Calculated properties

At the rVV10 level, alunite (KAl₃S₂O₁₄H₆) shows a longitudinal acoustic velocity (vL) of 7.08 km/s, a transverse acoustic velocity of 4.37 km/s and a θD of 668 K.
Experimentally, CrBr3 (R-3) has an optical gap of 1.68 eV (4.2 K, optical absorption). At the DFT-HSE06 level, CrBr3 in R-3 shows a calculated direct band gap of 3.23 eV.
In experiments on Pb5S2I6 (C2/m), the volume is 35.26 Å³/atom (diffraction). At the DFT-PBEsol level, Pb5S2I6 in C2/m shows an average volume per atom of 35.0 A^3/atom.
When Ni3B (Pnma) is measured, a = 5.227, b = 6.613, c = 4.39 Å (powder XRD, on the paper's own axes). According to B3LYP, Ni₃B in No. 62 has an a-axis length of 5.119 Å, a lattice parameter b of 6.724 Å and a c-axis lattice parameter of 4.427 Å.
According to optB86b-vdW, SnHf₂C MAX phase has a ΔEf of -0.82 eV/atom.
In experiments on EuF2 (Fm-3m), the zone-centre LO phonon is 347 cm⁻¹ (fluorite, 298 K). According to BLYP, EuF2 in Fm-3m (remark: the same as without the splitting, since it is a metal in BLYP) has a frequency of the highest optical mode at Γ with LO–TO splitting of 262 cm-1.
Measurements on OsSe2 (Pa-3) find a formation enthalpy of -28.7 kcal/mol (298 K). According to B3LYP, pyrite-type OsSe₂ has a ΔEf of -0.24 eV/atom.
In the lab, CdSe (P63mc) shows a static permittivity of 10.2 (hexagonal). According to revPBE, wurtzite CdSe has a static εr of 11.8.
Experimentally, Bi2Cs3Br9 (P-3m1) has a volume of 38.79 Å³/atom (diffraction). According to r2SCANh, Bi₂Cs₃Br₉ in No. 164 has an average volume per atom of 39.6 A^3/atom.
In the lab, PtMn (P4/mmm) shows an ordered moment of 4.3 μB (tetragonal, for Mn, 290 K). According to r2SCAN0, L10 PtMn has a Mn spin magnetic moment ms of 4.41 μ_B.
At the optB86b-vdW level, AlNb₄C₃ MAX phase shows a bulk modulus B of 223 GPa.
In experiments on GaN (F-43m), a = 4.53 Å (zincblende). According to BLYP, zinc-blende GaN in No. 216 has an a-axis length of 4.596 Å.
Measurements on IrAs2 (P21/c) find an optical gap of 1.0 eV (300 K, direct, approximate). According to SCAN, iridarsenite (IrAs2) in P21/c has a calculated band gap of 0.89 eV.
At the HSE06+D3 level, Tl2Hg3Se4 in C2/c shows an a-axis length of 11.805 Å, a lattice parameter b of 6.933 Å, a c-axis lattice parameter of 13.033 Å and a β of 116.18 deg.
Experimentally, Zr5Si3 (P63/mcm) has a = 7.87, c = 5.547 Å (Mn5Si3 type). According to RPBE, D88 Zr₅Si₃ has an a-axis length of 8.044 Å and a c-axis lattice parameter of 5.615 Å.
In the lab, Ni5Pr (P6/mmm) shows a Debye temperature of 230 K (hexagonal). According to AM05, Ni₅Pr in No. 191 has a longitudinal acoustic velocity (vL) of 5.32 km/s, a transverse acoustic velocity of 2.82 km/s and a θD of 393 K.
When Bi4GeTe7 (P-3m1) is measured, the band gap is 0.22 eV (0 K, intrinsic conductivity against temperature). According to DFT-PBEsol, Bi₄GeTe₇ in No. 164 has a calculated direct band gap of 0.34 eV.
In experiments on GaV3 (Pm-3n), the Debye temperature is 310 K (A15, calorimetric). According to SCAN, A15 GaV₃ has a longitudinal acoustic velocity (vL) of 5.87 km/s, a transverse acoustic velocity of 3.16 km/s and a θD of 438 K.
According to LAK, CuAlTe2 in I-42d has an average volume per atom of 28.8 A^3/atom.
At the optB86b-vdW level, pyrochlore Hf₂La₂O₇ shows a ΔEf of -3.75 eV/atom.
According to PBE0, L12 Pd₃Fe in No. 221 has an average volume per atom of 14.5 A^3/atom.
According to DFT-HSE06, Fe2SiO4 in Pnma has a stiffness matrix element C33 of 266 GPa, a stiffness matrix element C44 of 43.6 GPa and a stiffness matrix element C66 of 18.1 GPa.
In the lab, FeSO4 (Pnma) shows a volume of 11.81 Å³/atom (293 K, diffraction). According to rVV10, FeSO₄ in No. 62 has an average volume per atom of 12.1 A^3/atom.
Experiment gives MnBr2 (P-3m1) a = 3.868 Å (CdI2 type). According to DFT-HSE06, MnBr₂ in No. 164 has an a-axis length of 3.888 Å and a c-axis lattice parameter of 7.186 Å.
According to vdW-DF2, eulytine (Bi₄Si₃O₁₂) has a bulk modulus B of 60 GPa.
Experiment gives InAs (F-43m) a shear modulus of 29.5 GPa (isotropic average of measured elastic constants), a Young's modulus of 74 GPa, a Poisson's ratio of 0.28 (polycrystal), a C11 of 83 GPa and a C12 of 45.3 GPa. At the r2SCANh level, zinc-blende InAs in F-43m shows a modulus of elasticity in shear (isotropic) of 30.4 GPa, a polycrystalline Young's modulus E of 78.2 GPa, a polycrystalline Poisson's ratio ν of 0.285, a stiffness matrix element C11 of 87.7 GPa, a stiffness matrix element C12 of 47.2 GPa and a stiffness matrix element C13 of 47.2 GPa.
Measurements on CrPbO4 (P21/c) find a bulk modulus of 57 GPa (powder, 295 K, X-ray diffraction in a diamond cell). At the vdW-DF2 level, monazite-type CrPbO₄ shows a bulk modulus B of 43 GPa.
Measurements on W2LuKO8 (C2/c) find a volume of 12.85 Å³/atom (293 K, diffraction). According to DFT-r2SCAN, W₂LuKO₈ in No. 15 has an average volume per atom of 12.9 A^3/atom.
According to BLYP, L12 Al₃Li has a stiffness matrix element C33 of 112 GPa, a stiffness matrix element C44 of 25.7 GPa and a stiffness matrix element C66 of 25.7 GPa.
In the lab, Co2FeGe (Fm-3m) shows a = 5.738 Å. At the r2SCANh level, Heusler Co2FeGe in Fm-3m shows an a-axis length of 5.696 Å.
Experiment gives BeTe (F-43m) a C11 of 89 GPa (film, Raman frequencies of folded acoustic phonons). At the PBE+D3 level, zinc-blende BeTe shows a modulus of elasticity in shear (isotropic) of 42.8 GPa, a polycrystalline Young's modulus E of 104 GPa, a polycrystalline Poisson's ratio ν of 0.218, a stiffness matrix element C11 of 103 GPa, a stiffness matrix element C12 of 41.2 GPa and a stiffness matrix element C13 of 41.2 GPa.
As measured, GdIr2 (Fd-3m) has a formation enthalpy of -210 kJ/mol, or -0.71 eV/atom (powder, direct synthesis calorimetry). According to DFT-r2SCAN, GdIr2 in Fd-3m has a ΔEf of -0.83 eV/atom.